At the DFT (r2SCAN) level, orthorhombic Al6As5Sb [No. 21] (under an applied pressure of 1 GPa) shows a computed minimum vertical band gap of 1.539 eV. According to DFT (r2SCAN), tetragonal PbGeTe4 [No. 97] ((001) biaxial strain, ε = -0.5%) (remark: without LO-TO splitting) has a highest phonon wavenumber at q = 0 (without LO–TO splitting) of 177 cm⁻¹. At the DFT (PBEsol) level, K3AuC4N4 [R3c] shows a static dielectric constant of 6.2. At the hybrid DFT (HSE06) level, cubic Sr3SbBr3 [No. 221] shows a lowest zone-centre optic mode frequency (negative when imaginary) of 39.74 cm⁻¹. At the DFT (r2SCAN) level, tetragonal Sc3Co2Ga [No. 123] (-1.2% [001] uniaxial strain) shows a computed electronic band gap of 0.00 eV. According to DFT (r2SCAN), tetragonal Zr5TaSi4 [No. 83] has a phonon-limited basal-plane resistivity at 300 K of 23.32 μΩ cm, a ρph(300 K) along c of 24.53 μΩ cm, an electron-phonon coupling constant λ of 0.283 and a mean free path of electrons at 300 K of 7.004 nm. At the DFT (PBEsol) level, MgCdZn4S6 [P3m1] shows a mean atomic volume of 20.6 Å³ per atom. At the SCAN level, TiGeSi [C2/m] (remark: doubtful: it includes the strain energy of another functional's geometry) shows a ΔEf of -0.32 eV per atom. According to DFT (PBEsol), rhombohedral Ge3C [No. 166] ((0001) biaxial strain, ε = +2.4%) has a mean atomic volume of 17.9 Å³ per atom. At the optB88-vdW level, LuAg2Al [Fm-3m] shows a mean density of states in a window of roughly ±0.2 eV centred on EF of 0.380 states/eV per atom and an average vF of 7.034 10⁵ m/s. According to MS1, tetragonal PdSn2 [No. 140] has a mean atomic volume of 20.6 Å³ per atom. When PdSn2 (I41/acd) is measured, the volume is 21.37 Å³/atom (diffraction). At the DFT (PBEsol) level, tetragonal BaAuZn2Ga [No. 107] shows a computed electronic band gap of 0.00 eV. At the DFT (r2SCAN) level, trigonal tin carbide (SnC) [No. 156] ((0001) in-plane biaxial strain of +2.4%, no out-of-plane cell relaxation) shows a computed electronic band gap of 0.71 eV. According to hybrid DFT (HSE06), rhombohedral MgLu2HfO6 [No. 148] has a mean atomic volume of 12.6 Å³ per atom. At the DFT (r2SCAN) level, La4PAsSb2 [P2/m] (+0.5% uniaxial strain along [001]) (remark: without LO-TO splitting) shows a highest phonon wavenumber at q = 0 (without LO–TO splitting) of 204 cm⁻¹. According to DFT (r2SCAN), tetragonal Na2Bi2O2SSe [No. 99] (-1.5% [001] uniaxial strain) has a computed minimum vertical band gap of 1.643 eV. At the LAK level, tetragonal CoNi2Ge3 [No. 123] (remark: doubtful: it includes the strain energy of another functional's geometry) shows a ΔEf of 0.18 eV per atom. According to DD-RSH-CAM, GeClBr [C2/m] has a computed minimum vertical band gap of 4.166 eV. According to SevenNet-0 (machine-learned potential), cubic MgZr3N [No. 221] has a VRH shear modulus G of 61.90 GPa, an E_VRH of 162.4 GPa, a second-order elastic constant C11 of 287.3 GPa, a second-order elastic constant C12 of 72.07 GPa, a second-order elastic constant C44 of 42.00 GPa and a ν_VRH of 0.312. According to GFN1-xTB (tight binding), tetragonal B2NP [No. 122] ((001) biaxial strain, ε = -2.4%) has a mean atomic volume of 8.4 Å³ per atom. At the DFT (r2SCAN) level, monoclinic Zr5ScC3 [No. 8] shows a density of 5.703 g/cm3, an average nearest-neighbor distance of 2.291 Å, a length of lattice vector a of 5.777 Å, a b-axis length of 10.01 Å, a unit-cell parameter c of 5.740 Å and a ∠(a, c) of the conventional cell of 109.6 degrees. According to HSEsol, Nb3Sb [Pm-3n] has a computed electronic band gap of 0.00 eV. When it is measured, the band gap is 0 eV (A15, a metal, no gap). According to optB86b-vdW, CuAg2In [I4/mmm] has a computed electronic band gap of 0.00 eV. According to DFT (r2SCAN), cubic strontium yttrium oxide (SrY2O4) [No. 227] has a mean atomic volume of 16.7 Å³ per atom. In the lab, SrY2O4 (Pnma) shows a volume of 14.58 Å³/atom (diffraction). According to DFT (r2SCAN), BaCaSn [Pnma] has a mean atomic volume of 38.1 Å³ per atom. According to DFT (PBEsol), CaRhZn2 [R3m] has a computed electronic band gap of 0.00 eV. According to hybrid DFT (HSE06), rhombohedral BaZnCuSi [No. 160] has a mean density of states in a window of roughly ±0.2 eV centred on EF of 0.555 states/eV per atom and an average vF of 4.586 10⁵ m/s. At the DFT (PBEsol) level, monoclinic InGa3As2SbP [No. 6] shows a vL (polycrystal) of 4.520 km s⁻¹, a transverse sound velocity vt of the polycrystalline aggregate of 2.553 km s⁻¹ and a Debye temperature ΘD from the average sound velocity of 289.8 K. According to DFT (r2SCAN), orthorhombic Ti6Mn3Al2Tl [No. 65] (constrained to the Ti6Mn3TlIn2 lattice) (remark: without LO-TO splitting) has a highest phonon wavenumber at q = 0 (without LO–TO splitting) of 306 cm⁻¹. At the MACE-MPA-0 (machine-learned potential) level, LaCuAlSi2 [I-4m2] shows a bulk modulus B of 91 GPa. At the DFT (PBEsol) level, wolframite-type nickel molybdate ((010) biaxial strain, ε = -2%) (remark: not the ground state; without LO-TO splitting) shows a highest phonon wavenumber at q = 0 (without LO–TO splitting) of 804 cm⁻¹. Measurements on unstrained NiMoO4 (P2/c) find a highest zone-centre phonon of 852 cm⁻¹ (polycrystal, 295 K, Raman spectroscopy). According to hybrid DFT (HSE06), rhombohedral Cs2Na2HgSb2 [No. 166] has a mean atomic volume of 45.8 Å³ per atom.